PBEsol run on L12 scandium trialuminide (space group Pm-3m) finished: average volume per atom = 16.9 Å³/atom
MACE-MPA-0 (machine-learned potential) run on Ti2RuAl5 (space group P4/mmm) (remark: without LO-TO splitting) finished: highest-frequency Γ mode without LO–TO splitting = 328 1/cm
PBE run on PdTe2 (palladium ditelluride) (space group P-3m1) finished: lowest q = 0 optical phonon frequency ν_opt (minus sign if imaginary) = 77.28 1/cm
PBEsol run on ordered Ge0.25Si0.75 (space group P-4m2) finished: bulk elastic modulus = 88 GPa
LDA run on rock-salt lithium chloride (space group Fm-3m), +3.6% biaxial strain parallel to (001) finished: theoretical band gap Eg = 5.88 eV; vs measured: unstrained LiCl (Fm-3m): band gap 9.4 eV
PBE run on B2 TiRu, +3% biaxial strain parallel to (110) finished: N(E) within ~0.2 eV of EF = 0.261 states/eV per atom, average band velocity magnitude at EF = 6.894 10⁵ m/s, intraband plasma frequency ωp (isotropic average) = 4.708 eV, directionally averaged resistivity–mean free path product = 15.46 10⁻¹⁶ Ω m², strain energy = 27.79 meV per atom, direction-averaged in-plane stress σip (positive for tension) = 9.599 GPa
PBEsol+D3(BJ) run on CaMg2As2 (space group P-3m1), lattice fixed to that of CaMg2Sb2 finished: electron band mass = 0.09 m₀
PBE run on ordered Mg0.5Zn0.5O (space group P-4m2), (100) biaxial strain, ε∥ = +1.6%, ε⊥ = 0 finished: electron band mass = 0.25 m₀
GW (G0W0 from PBE) run on cuprite (cuprous oxide), pressure: 16 GPa finished: theoretical minimum direct band gap = 0.619 eV; vs measured: Cu2O (cuprite, Pn-3m) at ambient pressure: band gap 2.0 eV
r²SCAN run on Au (gold) (space group Fm-3m), +1% biaxial strain parallel to (001) finished: average volume per atom = 17.5 Å³/atom; vs measured: unstrained Au (Fm-3m): volume 16.96 Å³/atom (diffraction)
PET-MAD-S 1.6 (machine-learned potential) run on V2WCN2 (space group P3m1) finished: formation enthalpy = -0.89 eV atom⁻¹
PBEsol run on alpha-tantalum finished: maximum phonon frequency at Γ (simulation cell) = 169.5 1/cm, Poisson's ratio (Voigt–Reuss–Hill average) = 0.345, polycrystalline P-wave velocity = 4.255 km/s, isotropic aggregate VS = 2.069 km/s, Debye temperature from elastic constants = 265.7 K; vs measured: Poisson's ratio 0.35 (annealed), longitudinal speed of sound 4.16 km/s (300 K, Hill average of single-crystal elastic constants), transverse speed of sound 2036 m/s (293 K), Debye temperature 240 K (bcc)